Computed values

Q: What does PET-OMAD-S (machine-learned potential) give for the (100) face of ordered Sc0.8Al0.2N (C2/m) (9.0 Å thick film)?
A: The γ_surf is 3.42 J/m2.

Task: estimate the MACE-MPA-0 (machine-learned potential) result for a neutral Ge_Ga center (next to 1 Ga and 3 Te) in Ga2CaGeTe (P63mc) (30-atom cell, chemical potentials of the pure elements).
Answer: E_f 0.79 eV

Task: estimate the vdW-DF-cx result for a two-dimensional crystal of α-GeSe (Pnma) (3-layer stack).
Answer: ionisation energy 4.61 eV
When GeSe (orthorhombic layered, Pnma) is measured, the ionisation energy is 5.48 eV (XPS).

Q: What does SevenNet-0+D3(BJ) (machine-learned potential) give for a neutral V_Cl center in KO3Cl phase II (R3m) (45-atom cell, chemical potentials of the pure elements)?
A: The E_f is 1.70 eV.

Task: estimate the DFT (PBE) result for Ga6N2As3Sb (Cm).
Answer: E_form -0.05 eV/atom

Task: estimate the DFT (PBEsol) result for Si4GeC3 (P-43m) (remark: doubtful).
Answer: density of states N(E) averaged over approximately E_F ± 0.4 eV 0.116 states/eV per atom

Q: What does r²SCAN+rVV10 give for SnO (Pmn21)?
A: The mean atomic volume is 18.9 A^3/atom.
In the lab, SnO (P4/nmm) shows a volume of 17.48 Å³/atom (diffraction).

Q: What does PET-MAD-S 1.6+D3(BJ) (machine-learned potential) give for the (100) face of ordered InTe0.5S0.5 (Pmn21) (4.2 Å thick film)?
A: The γ_surf is 0.28 J/m2.

Task: estimate the EAM (force field) result for TiCo (Pm-3m).
Answer: mean atomic volume 14.2 A^3/atom

Q: What does r²SCAN+D3(BJ) give for a two-dimensional crystal of ordered SnS0.5Se1.5 (P21/m) (layer number N = 1) (remark: doubtful)?
A: The ionisation energy is 6.46 eV.

Task: estimate the DFT (PBE) result for a neutral V_K center in AgKGeF6 (F-43m) (36-atom cell, chemical potentials of the pure elements).
Answer: E_f 4.97 eV

Task: estimate the PET-OMat-S+D3(BJ) (machine-learned potential) result for a neutral S_Se center (site 3 of 3) in GaIn3Se3S (P3m1) (32-atom cell, chemical potentials of the pure elements).
Answer: E_f -0.26 eV

Task: estimate the r2SCAN meta-GGA result for Mg2SSe (R3m).
Answer: a 4.096 Å and c-axis length 40.19 Å

Task: estimate the r2SCAN meta-GGA result for In3AlBP5 (Cm).
Answer: directionally averaged hole effective mass (harmonic mean) 0.235 m_0

Task: estimate the LAK result for the (100) face of MgPbO2 (P4/nmm) (9.6 Å thick film) (remark: doubtful: it includes the strain energy of another functional's geometry).
Answer: γ_surf 0.62 J/m2

Task: estimate the DFT-LDA result for ZnMgGe2O6 (R3).
Answer: a 4.926 Å and c-axis length 13.65 Å

Q: What does r2SCAN meta-GGA give for CuZrSiAs (P4/nmm) (ε_biaxial = +2%, strain plane (001) in the ordered-cell basis)?
A: The density of states N(E) averaged over approximately E_F ± 0.4 eV is 0.175 states/eV per atom.

Q: What does r2SCAN meta-GGA give for a neutral V_Lu center in NbLuO4 (P2/c) (periodic cell with 24 atoms)?
A: The average nearest-neighbor outward relaxation at the defect site is 0.179 Å and the largest displacement of a host atom is 0.311 Å.

Task: estimate the PET-OMat-S (machine-learned potential) result for the (010) face of CuAl2 (Cmcm) (11.7 Å thick film).
Answer: γ_surf 1.09 J/m2

Task: estimate the DFT (PBE) result for Ge substituting for P in Al2PAs (P-4m2) (1 in 8) (remark: doubtful: it includes the strain energy of another functional's geometry).
Answer: ΔE_sub 2.20 eV

Task: estimate the PW91 result for ordered ZnSe0.25S0.75 (P-43m) (remark: doubtful: it includes the strain energy of another functional's geometry).
Answer: formation energy referenced to the F-43m phases of ZnS and ZnSe 8.380 meV per atom

Task: estimate the DFT (PBEsol) result for a neutral V_N center in willemite-II Si3N4 (periodic cell with 28 atoms).
Answer: total spin magnetic moment of the cell 1 μ_B and maximum atom-resolved spin moment 0.046 μ_B

Task: estimate the vdW-DF-C09 result for a neutral H_i center in AlBAsSb (R3m) (periodic cell with 28 atoms).
Answer: total spin magnetic moment of the cell 1 μ_B and maximum atom-resolved spin moment 0.407 μ_B

Q: What does DFT-LDA give for a C_N center (1-fold site) in AlGaNAs (P3m1) (12.5% C doping)?
A: The density of states N(E) averaged over approximately E_F ± 0.4 eV is 0.103 states/eV per atom.

Q: What does r2SCAN meta-GGA give for O substituting for N (site 2 of 3) in Ga2NAs (P3m1) (16.7% O)?
A: The density of states N(E) averaged over approximately E_F ± 0.4 eV is 0.115 states/eV per atom.

Q: What does DFT (PBEsol) give for the (001) face of alpha-cristobalite GeO2 (5.4 Å thick film)?
A: The ionisation energy is 8.06 eV.

Q: What does PBE+D3(BJ) give for SeS3 (P3121) (remark: doubtful)?
A: The computed E_g is 1.00 eV.

Q: What does WC give for the (10-10) face of wurtzite CdTe (4.0 Å thick film)?
A: The computed smallest direct gap is 1.688 eV.
Measurements on CdTe (P63mc) find a band gap of 1.47 eV (film, UV-Vis absorption).

Task: estimate the PET-OMat-S (machine-learned potential) result for ordered In0.5Ga0.5Sb (P3m1).
Answer: mean atomic volume 33.4 A^3/atom

Q: What does DFT (PBEsol) give for the (100) face of HfSrO3 (Pnma) (11.5 Å thick film)?
A: The EA is 2.16 eV.

Q: What does PBE0 give for the (100) surface of ScPO4 (I-4) (14.3 Å film)?
A: The EA is 3.21 eV.

Q: What does HSE06 hybrid DFT give for half-Heusler YNiBi (F-43m)?
A: The computed E_g is 0.32 eV.